Calculations on AuPS in Pnma with r2SCAN yield a volume of 20.2 Å³ per atom.

Calculations on MnCo5Ga4 in R-3m with r2SCAN yield a volume of 11.7 Å³ per atom.

Calculations on KCdAs in P4/nmm with r²SCAN+rVV10 yield a volume of 26.9 Å³ per atom.

Calculations on BaTe3 in P-421m with r²SCANh yield a volume of 36.2 Å³ per atom.

Calculations on BaCo in R-3m with r²SCAN+rVV10 yield a volume of 30.7 Å³ per atom.

With r2SCAN, we obtain for Sc3SeS3 in I4132 a volume of 21.1 Å³ per atom.

With r2SCAN, we obtain for Mg5TeS4 in I4/mmm a volume of 19.5 Å³ per atom.

Calculations on Bi2(TeO3)3 in P21/c with HSEsol yield a volume of 16.6 Å³ per atom.

Calculations on Mg2Ge3O8 in C2/m with r²SCAN+rVV10 yield a volume of 10.2 Å³ per atom.

Calculations on Ba3Co8Rh2O17 in R-3m with r2SCAN yield a volume of 11.3 Å³ per atom.

Calculations on ScInTe3 in Cmc21 with rev-vdW-DF2 yield a volume of 32.8 Å³ per atom.

With r2SCAN, we obtain for Ca2Cu3Ge5 in Ibam a volume of 17.9 Å³ per atom.

With r2SCAN, we obtain for Zr(HPO4)2 in I41cd a volume of 13.3 Å³ per atom.

Calculations on BaAu2S2 in I41/amd with r²SCAN+rVV10 yield a volume of 26.3 Å³ per atom. As measured, BaAu2S2 (I41/amd) has a volume of 26.10 Å³/atom (293 K, diffraction).

Calculations on Cu2InAlSe4 in I-4 with HSE06 yield a volume of 23.4 Å³ per atom.

With r²SCAN+U+rVV10, we obtain for Rb2LiMoCl6 in Fm-3m a volume of 24.9 Å³ per atom.

Calculations on Rb2Pb2Te3 in Pnma with r²SCAN+rVV10 yield a volume of 39.9 Å³ per atom.

With r2SCAN, we obtain for VFe14Ga in Cmmm a volume of 11.9 Å³ per atom.

With HSE06, we obtain for Cu2ZnSiTe2Se2 in C2 a volume of 24.2 Å³ per atom.

Calculations on AgCu2SbSe4 in I-42m with r2SCAN yield a volume of 24.2 Å³ per atom.

With HSE06, we obtain for ZnGeTeO6 in P-31c a volume of 10.0 Å³ per atom.

With r²SCAN+rVV10, we obtain for K2(SeH)Br in P21/m a volume of 29.0 Å³ per atom.

Calculations on BiSbTeSe2 in R3m with optB86b-vdW yield a volume of 29.8 Å³ per atom.

With revTPSS, we obtain for Ho3Co4Ga4 in Immm a volume of 16.2 Å³ per atom.

Calculations on Fe4Pt in I4/m with r2SCAN yield a volume of 12.6 Å³ per atom.

Calculations on Ag7Sn3 in P21/m with r²SCAN+rVV10 yield a volume of 19.0 Å³ per atom.

Calculations on Y3GeN2 in P63/mmc with r2SCAN yield a volume of 17.7 Å³ per atom.

Calculations on AgZnGaTe3 in Cm with r²SCAN+rVV10 yield a volume of 29.6 Å³ per atom.

Calculations on Y2CdIn in Fm-3m with r2SCAN yield a volume of 26.2 Å³ per atom.

Calculations on LiLaSe2 in R-3m with r2SCAN yield a volume of 26.1 Å³ per atom.

Calculations on Co4MnS8 in C2/m with r2SCAN yield a volume of 15.6 Å³ per atom.

With r2SCAN, we obtain for LaCu3 in Pnma a volume of 17.5 Å³ per atom.